ordered Na1.5Li0.5ZnS2 [Imm2, no. 44] (P = 20 GPa) was studied in DFT (PBEsol) (remark: doubtful), where its directional harmonic mean hole mass ⟨1/m_h*⟩⁻¹ equals 0.594 m0.

Within mBJ, HfFe2PbO6 [R3, no. 146] (remark: doubtful) is found to have an electron effective mass of 8.24 m0.

In3Ga2AlN6 [Cm] was studied in r2SCAN meta-GGA, where its calculated minimum vertical band gap equals 1.059 eV.

Within DFT-LDA, BaSnHf2O6 [Pmm2] is found to have an atomic volume of 13.8 Å^3/atom.

Within SCAN, simple cubic Bi is found to have a density of states within about 0.2 eV of the Fermi energy of 0.507 states/eV per atom and a ⟨v_F⟩ of 17.85 10⁵ m/s.

Within rev-vdW-DF2, NiCl2 [R-3m, no. 166] (lattice parameters set to NiBr2 values) (remark: without LO-TO splitting) is found to have an ω_max(Γ) of 236 cm-1.

Within GFN1-xTB (tight binding), CuPt-ordered GaP0.5As0.5 [R3m, no. 160] ((11-20) in-plane biaxial strain of -0.75%) is found to have a ΔE vs. the undeformed cell of 1.049 meV atom⁻¹ and a mean biaxial stress (tension positive) of -0.970 GPa.

Within PW91, WSi2 [P6/mmm, no. 191] (remark: doubtful: it includes the strain energy of another functional's geometry) is found to have a total energy with respect to the P6222 structure of 610.4 meV atom⁻¹.

hP12-WB2 [P6_3/mmc, no. 194] was studied in DFT-LDA, where its density of states within about 0.4 eV of the Fermi energy equals 0.281 states/eV per atom.

Within PET-MAD-S 1.6 (machine-learned potential), 4H-SiC [P63mc] (at 2.5 GPa) is found to have an atomic volume of 10.2 Å^3/atom. Experimentally, SiC (R3m) at ambient pressure has a volume of 10.33 Å³/atom (diffraction).

Within PBE+D3(BJ), WSTe [P-6m2, no. 187] ([1-100] axis strained uniaxially by +3%) is found to have a mean lateral strain ε_lat of -0.575 %.

Within SCAN, WNb2CN2 [P-6m2] (remark: doubtful: it includes the strain energy of another functional's geometry) is found to have a heat of formation of -0.71 eV per atom.